## GaBO2Se (Cc), on the lattice of GaBO2Te
PBE+D3(BJ) results
calculated band-gap energy: 0.75 eV

## TiSi<sub>7</sub>C<sub>8</sub> (No. 156)
LDA results
mean atomic volume: 10.5 Å³/atom

## Cd2PtZn (P4/mmm), -1.2% biaxial strain in the (001) plane
MACE-MPA-0 (machine-learned potential) results
mean atomic volume: 18.1 Å³/atom

## andalusite (Al<sub>2</sub>SiO<sub>5</sub>), +4.5% uniaxial deformation along [001], cell otherwise fixed
PBEsol results
electron band mass: 0.42 m0

## Mg7MnAs4 (P-42m)
MACE-MPA-0 (machine-learned potential) results
remark: without LO-TO splitting
maximum zone-center phonon frequency (no LO-TO splitting): 346 cm⁻¹

## Cs2LiInCl6 (P4/mmm)
revPBE+D3(BJ) results
electron band mass: 0.63 m0

## Y2PTe2Se (P-3m1), on the lattice of Y2PTe2S
r²SCAN results
density of states N(E) averaged over approximately E<sub>F</sub> ± 0.2 eV: 1.053 states/eV per atom

## ordered In<sub>0.5</sub>Ga<sub>0.5</sub>AlO<sub>3</sub> (No. 146)
LDA results
lowest Γ-point phonon frequency excluding acoustic modes (imaginary reported as negative): 163.8 cm⁻¹

## cesium potassium silver fluoride (Cs<sub>2</sub>KAgF<sub>6</sub>) (No. 225)
LDA+SOC results
density of states N(E) averaged over approximately E<sub>F</sub> ± 0.2 eV: 1.031 states/eV per atom

## γ′-AlNi<sub>3</sub> (No. 221)
MACE-MPA-0 (machine-learned potential) results
K<sub>0</sub>: 160 GPa
observed: bulk modulus = 173.9 GPa (single crystal)

## WHfS<sub>2</sub>Se<sub>2</sub>, isolated sheet, keeping the HfZrS<sub>2</sub>Se<sub>2</sub> lattice
PBE results
average nearest-neighbor distance: 2.544 Å
thickness between the outermost atoms: 3.127 Å
avg. NN distance at the W site (6 neighbors): 2.575 Å

## GeSnS2Se2 (P3m1)
LAK results
calculated band-gap energy: 0.15 eV

## HfGeO4 (P-4m2)
PBEsol+U results
remark: doubtful
direction-averaged optical dielectric constant: 5.910
mean long-wavelength refractive index: 2.431

## ordered W<sub>0.5</sub>Mo<sub>0.5</sub>S<sub>0.5</sub>Te<sub>1.5</sub> (No. 156)
HSEsol results
remark: doubtful: the step to a band edge, which was taken from another method's bands, may not hold here
calculated band-gap energy: 0.48 eV

## ZnCaAsI (No. 156)
PBE+D3(BJ) results
lowest Γ-point phonon frequency excluding acoustic modes (imaginary reported as negative): -28.29 cm⁻¹

## indium fluoride (InF<sub>3</sub>) (No. 221)
PBE results
ΔH<sub>f</sub>: -2.49 eV atom⁻¹
observed: InF3 (R-3c): formation enthalpy = -1189.9 kJ/mol (298 K)

## ordered LaTa<sub>0.5</sub>Nb<sub>0.5</sub>O<sub>4</sub> (No. 5), biaxially strained by -1.5% in the (100) plane
PBEsol results
total energy per atom referenced to zero strain: 4.363 meV/atom
mean in-plane stress (negative in compression): -3.349 GPa

## Sn2SbI (P-6m2)
PBEsol results
remark: doubtful: differences from other cells or methods may come from unequal k-meshes, smearings or other settings
G<sub>VRH</sub>: 16.14 GPa
E<sub>Hill</sub>: 41.94 GPa
single-crystal elastic constant C11: 45.95 GPa
single-crystal elastic constant C12: 21.91 GPa
single-crystal elastic constant C13: 29.87 GPa
single-crystal elastic constant C33: 70.14 GPa

## C14 Laves phase TiFe2 (P63/mmc), +3.6% uniaxial strain along [0001]
PBEsol results
remark: doubtful
density of states N(E) averaged over approximately E<sub>F</sub> ± 0.4 eV: 1.117 states/eV per atom
spin polarization around the Fermi energy: -6.34 %
largest atomic spin magnetic moment: 1.786 μ_B
observed: TiFe2 (P63/mmc): ordered moment = 1.4 μB (for Fe, the largest, on the 6h site, at 4 K)

## Ga3P2N (Cmc21), +2.4% uniaxial strain along [001]
PBEsol results
mean atomic volume: 16.9 Å³/atom

## Co<sub>6</sub>Ba<sub>4</sub>SeO<sub>16</sub> (No. 42)
r²SCAN results
largest atomic spin magnetic moment: 2.860 μ_B

## Au-Al compound AuAl (No. 65)
r²SCAN results
mean atomic volume: 16.9 Å³/atom

## ruthenium cobalt platinum silicide (RuCo<sub>3</sub>PtSi<sub>10</sub>) (No. 44)
MACE-MPA-0 (machine-learned potential) results
G<sub>VRH</sub>: 29.50 GPa
E<sub>Hill</sub>: 83.53 GPa
isotropic Poisson ratio (VRH): 0.416
longitudinal acoustic velocity (polycrystalline average): 5.867 km s⁻¹
polycrystalline shear wave velocity: 2.227 km s⁻¹
Debye temperature from elastic constants: 311.9 K

## Sc6GaN7 (Immm), -1% biaxial strain in the (001) plane
PBEsol results
maximum first-shell Ga–neighbour separation r<sub>max</sub>: 2.211 Å
strain component in the direction normal to (001): 0.505 %

## molybdenum nitride (MoN) (No. 139)
LDA results
density of states N(E) averaged over approximately E<sub>F</sub> ± 0.2 eV: 0.444 states/eV per atom
average v<sub>F</sub>: 5.005 10⁵ m/s
total energy with respect to the NiAs structure type: 356.9 meV/atom

## nickel gallium antimonide (Ni<sub>3</sub>Ga<sub>2</sub>Sb<sub>2</sub>) (No. 12), -1.5% [100] uniaxial strain
PBE results
density of states N(E) averaged over approximately E<sub>F</sub> ± 0.2 eV: 0.471 states/eV per atom
total energy per atom referenced to zero strain: 1.588 meV/atom
σ (uniaxial, tension positive): -1.820 GPa

## Rb2CaH4 (I4/mmm), -3% biaxial strain in the (110) plane, other dimensions held
r²SCAN results
hole effective mass (harmonic mean over directions): 1.471 m0
total energy per atom referenced to zero strain: 6.584 meV/atom
mean in-plane stress (negative in compression): -1.645 GPa

## WMoB4 (P-3m1), -1.2% biaxial strain in the (0001) plane
PBEsol results
density of states N(E) averaged over approximately E<sub>F</sub> ± 0.4 eV: 0.289 states/eV per atom
total energy per atom referenced to zero strain: 5.768 meV/atom
mean in-plane stress (negative in compression): -8.458 GPa

## iridium silicide (Ir<sub>2</sub>Si) (No. 194), keeping the Ni<sub>2</sub>Si lattice
LDA results
density of states N(E) averaged over approximately E<sub>F</sub> ± 0.2 eV: 0.337 states/eV per atom

## gold thallium iodide (AuTlI<sub>4</sub>) (No. 14)
LDA results
calculated band-gap energy: 0.00 eV

## PbTi<sub>2</sub>C MAX phase, biaxially strained by -0.75% in the (0001) plane
PBEsol results
density of states N(E) averaged over approximately E<sub>F</sub> ± 0.2 eV: 0.512 states/eV per atom
total energy per atom referenced to zero strain: 2.190 meV/atom
mean in-plane stress (negative in compression): -2.492 GPa

## sodium iron arsenide (NaFeAs) (No. 129)
WC results
remark: doubtful
mean atomic volume: 17.2 Å³/atom